First-principles data

Crystal & Symmetry & System & Functional & Volume per atom [Å3/atom] & observed \\
\hline
Al$_{4}$Mo$_{3}$Ti$_{3}$ & Amm2, No. 38 & - & PBE & 16.0 & - \\
Zn6Bi3As & R-3m & - & PET-MAD-S 1.6 (machine-learned potential) & 25.3 & - \\
Sn2Ge3Si3 & P3m1 & - & LAK & 25.8 & - \\
In$_{5}$AlAs$_{6}$ & Cm, No. 8 & -3% uniaxial strain along [010] & MACE-MPA-0 (machine-learned potential) & 28.2 & - \\
TiSrN$_{2}$ & P-6m2, No. 187 & - & SevenNet-l3i5 (machine-learned potential) & 15.7 & - \\
GaAl3O6 & Cm & -1.5% biaxial strain in the (001) plane & PET-MAD-S 1.6 (machine-learned potential) & 9.5 & - \\
Al$_{5}$CuNi & Cm, No. 8 & - & PBEsol & 14.3 & - \\
ZrNbPb$_{2}$O$_{6}$ & P4/mmm, No. 123 & +2% biaxial strain in the (001) plane & r²SCAN & 14.3 & - \\
AgLaOS & P4/nmm, No. 129 & - & AM05 & 18.2 & volume 18.53 Å³/atom (diffraction) \\
ordered Ga$_{2}$Sb$_{0.5}$P$_{1.5}$As & Cm, No. 8 & +1% biaxial strain in the (001) plane & GFN1-xTB (tight binding) & 24.0 & - \\
HfTiCrN$_{3}$ & Imm2, No. 44 & +1% biaxial strain in the (001) plane & PET-OMat-S (machine-learned potential) & 10.3 & - \\
ordered Cd$_{0.5}$Hg$_{0.5}$S & P3m1, No. 156 & -2% uniaxial strain along [0001] & PBE & 26.5 & - \\
ordered Pt$_{2}$Ge$_{0.5}$Si$_{0.5}$ & P-6m2, No. 187 & at 2.5 GPa & PET-MAD-S 1.6 (machine-learned potential) & 14.7 & - \\
Y2O3 & P42/mcm & - & r²SCAN & 16.0 & Y2O3 (Ia-3): volume 14.81 Å³/atom (diffraction) \\
TeMoO$_{6}$ & Amm2, No. 38 & - & rev-vdW-DF2 & 12.2 & - \\
FeMgO$_{3}$ & R-3, No. 148 & +1% biaxial strain in the (0001) plane & SevenNet-l3i5 (machine-learned potential) & 10.6 & - \\